Calculated properties

[r2SCAN+U] Li₂VF₅·H₂O [No. 2]: E_above_hull = 25 meV atom⁻¹, crystal density = 2.70 g/cc
[DFT-r2SCAN] Ga₂NdNi [No. 65]: mean atomic volume = 18.9 Å3/atom [lab value: volume 19.02 Å³/atom (diffraction)]
[r2SCAN+U+rVV10] C₃H₈MnN₂O₆ [No. 33]: mean local plus induced spin moment per Mn atom = 5 μ_B
[r2SCAN+rVV10 shifted to the HSE06 gap] Ba₃S₅Ti [No. 140]: calculated onset energy in excess of the band gap E_g = 0.48 eV, photon energy at which the direct absorption coefficient reaches 10 μm⁻¹ = 2.95 eV, linear absorption coefficient (direct transitions, 589 nm) = 0.00 per μm, limiting efficiency of a 0.5-micrometre-thick solar cell based on the direct absorption spectrum = 8.8 %
[DFT-HSE06] BiNbO₄ [No. 15]: calculated electronic band gap = 3.52 eV [lab value: BiNbO4 (phase not stated): band gap 3.5 eV]
[DFT-r2SCAN] CuV₉ [No. 65] (remark: metallic, and in good metals electrons carry most of the heat): B/G = 7.81, P-wave velocity V_P = 5.77 km s⁻¹, shear-wave speed c_s = 1.91 km s⁻¹, average acoustic velocity = 2.17 km s⁻¹, θ_D = 275 K, minimum lattice contribution to the thermal conductivity = 0.96 W m⁻¹ K⁻¹
[DFT-r2SCAN] Ga₂LaPd₃ [No. 191]: intensity reflection coefficient at 450 nm = 43 %, intensity reflection coefficient at 550 nm = 57 %, intensity reflection coefficient at 633 nm = 60 %, intensity reflection coefficient at 650 nm = 60 %
[r2SCAN+rVV10] AgAs₂Cs₄Cu [No. 12]: stiffness coefficient c11 = 33.2 GPa, stiffness coefficient c12 = 12.2 GPa, stiffness coefficient c13 = 19.3 GPa, stiffness coefficient c22 = 43.8 GPa, stiffness coefficient c23 = 8.5 GPa, stiffness coefficient c33 = 28.8 GPa
[DFT-r2SCAN] C₁₆H₂₀Br₄CdN₆O₈ [No. 2]: non-SOC r2SCAN band gap = 3.95 eV
[r2SCAN+SOC] ClLuMoO₄ [No. 2]: SOC-induced valence-band spin splitting = 0.00 meV, valence-band spin-splitting coefficient α = 0.00 eV Å, energy separation of the spin-split conduction bands = 0.00 meV, linear spin-splitting coefficient of the conduction band = 0.00 eV Å
[DFT-r2SCAN] Mn₂NbV [No. 123]: 4d orbital population per Nb atom (occupied states) = 4.4, E_F-referenced center of mass of the occupied Nb 4d partial DOS = -2.44 eV, 3d orbital population per V atom (occupied states) = 3.9, E_F-referenced center of mass of the occupied V 3d partial DOS = -1.89 eV, 3d orbital population per Mn atom (occupied states) = 5.8, E_F-referenced center of mass of the occupied Mn 3d partial DOS = -2.35 eV
[DFT-r2SCAN] Pt₄Y [No. 74]: density of states at the Fermi level = 0.64 per eV per atom
[r2SCAN+rVV10] Ag₃AlTe₄ [No. 121]: mean atomic volume = 30.4 Å3/atom
[r2SCAN+U] SrNiCr2O8 [R-3]: closest Cr–O contact distance = 1.64 Å, closest Ni–O contact distance = 2.04 Å, closest Sr–O contact distance = 2.85 Å
[DFT-r2SCAN] O₂Si [No. 13]: electron m* at 10° relative to the a axis = 0.60 mₑ, electron effective mass at 10° from the normal to the ab plane = 0.62 mₑ, effective electron mass in the b direction = 0.72 mₑ [lab value: O2Si (amorphous): electron mass 0.5 m_e (film, tunnelling effective mass, thermally grown thin oxide, Fowler-Nordheim tunnelling)]
[DFT-r2SCAN] TaNb2 [Cmmm]: C_abs/V of a small sphere in water (400–700 nm) = 15 μm²/μm³, C_abs/V of a small sphere in water (700–1350 nm) = 4.4 μm²/μm³
[DFT-r2SCAN] Al₂La₃O₉Sc [No. 164]: 5d orbital population per La atom (occupied states) = 1.1, centroid of the occupied La 5d PDOS (E_VBM = 0) = -2.55 eV, 4f orbital population per La atom (occupied states) = 0.2, centroid of the occupied La 4f PDOS (E_VBM = 0) = -1.55 eV, 3d orbital population per Sc atom (occupied states) = 1.3, centroid of the occupied Sc 3d PDOS (E_VBM = 0) = -2.77 eV
[DFT-r2SCAN] GaMg₆Zn₂ [No. 71]: C_abs/V of a small sphere in water (400–700 nm) = 6.6 μm²/μm³, C_abs/V of a small sphere in water (700–1350 nm) = 1.9 μm²/μm³
[r2SCAN+rVV10] Y5Bi3 [Pnma]: 4d orbital population per Y atom (occupied states) = 2.1, E_F-referenced center of mass of the occupied Y 4d partial DOS = -1.85 eV, 6s orbital population per Bi atom (occupied states) = 1.6, E_F-referenced center of mass of the occupied Bi 6s partial DOS = -11.47 eV, 6p orbital population per Bi atom (occupied states) = 3.8, E_F-referenced center of mass of the occupied Bi 6p partial DOS = -3.08 eV
[DFT-r2SCAN] B₄Co₂V [No. 71]: 3d orbital population per V atom (occupied states) = 3.9, E_F-referenced center of mass of the occupied V 3d partial DOS = -3.12 eV, 3d orbital population per Co atom (occupied states) = 7.8, E_F-referenced center of mass of the occupied Co 3d partial DOS = -2.29 eV, 2p orbital population per B atom (occupied states) = 2.6, E_F-referenced center of mass of the occupied B 2p partial DOS = -5.72 eV
[DFT-r2SCAN] double perovskite Ba₂InO₆Sb: m*_DOS (electrons) = 0.21 mₑ, conduction-band effective DOS at 300 K = 2.5e+18 cm^-3, energy offset of the second conduction band from the first = 3.80 eV, valence-band hole effective mass = 2.1 mₑ, valence band DOS mass = 6.7 mₑ, effective density of states at the valence band edge at 300 K = 4.4e+20 cm^-3
[DFT-r2SCAN] Ca₂O₃Pd [No. 71]: stiffness coefficient c11 = 170 GPa, stiffness coefficient c12 = 30.0 GPa, stiffness coefficient c13 = 53.3 GPa, stiffness coefficient c22 = 372 GPa, stiffness coefficient c23 = 81.3 GPa, stiffness coefficient c33 = 331 GPa
[DFT-r2SCAN] Ba3CaNi [Pm-3m]: barium 5d density of states at the Fermi energy per eV per barium atom = 0.65, calcium 3d density of states at the Fermi energy per eV per calcium atom = 0.52, nickel 3d density of states at the Fermi energy per eV per nickel atom = 0.12
[DFT-r2SCAN] FeNi₃ [No. 123]: 3d orbital population per Fe atom (occupied states) = 6.7, E_F-referenced center of mass of the occupied Fe 3d partial DOS = -3.09 eV, 3d orbital population per Ni atom (occupied states) = 8.8, E_F-referenced center of mass of the occupied Ni 3d partial DOS = -2.34 eV
[DFT-HSE06] YCoTeO6 [P-31c]: calculated minimum direct band gap = 4.63 eV, calculated energy gap including spin-orbit interaction = 4.63 eV
[r2SCAN+rVV10] C₈H₄Cl₁₂CuN₆ [No. 2]: 1s orbital population per H atom (occupied states) = 0.5, centroid of the occupied H 1s PDOS (E_VBM = 0) = -8.37 eV, 3p orbital population per Cl atom (occupied states) = 5.0, centroid of the occupied Cl 3p PDOS (E_VBM = 0) = -3.85 eV
[r2SCAN shifted to the HSE06 gap] InK₂O₁₂Pu₃ [No. 5]: 589 nm refractive index along an indicatrix axis inclined at 28° to a = 2.18, 589 nm refractive index for polarization 60° off the c-axis = 2.39, index of refraction along b at a wavelength of 589 nm = 3.02
[DFT-r2SCAN] As₂CeRh₂ [No. 129]: avg. Bader vol. (Ce) = 20.0 Å3, avg. Bader vol. (Rh) = 18.1 Å3, avg. Bader vol. (As) = 17.5 Å3
[DFT-r2SCAN] Hf₆IrRu₅ [No. 71]: bare conduction-electron plasma energy E_p = 4.06 eV, minimum principal-axis bare plasma energy ħω_p,min = 3.87 eV, position of the lowest plasmon resonance = 15.61 eV, solar energy absorption of an opaque layer = 47 %, luminous transmittance of a 10 nm thick film = 25 %, width of the hyperbolic frequency range = 0.00 eV
[r2SCAN+rVV10] AsNa₃Se₃ [No. 198]: band-gap shift per unit pressure = -12.8 meV/GPa, calculated derivative of the band gap with respect to ln V = 0.30 eV, calculated direct band gap deformation potential ∂E_g,dir/∂ln V = 0.44 eV, bulk modulus B = 23.2 GPa
[DFT-r2SCAN] C₃Ho₂Mo₂ [No. 12]: formation energy = -0.45 eV atom⁻¹
[DFT-r2SCAN] Mg₂Sc [No. 141]: mean net atomic charge of Sc from Bader analysis = 0.60 e, mean net atomic charge of Mg from Bader analysis = -0.30 e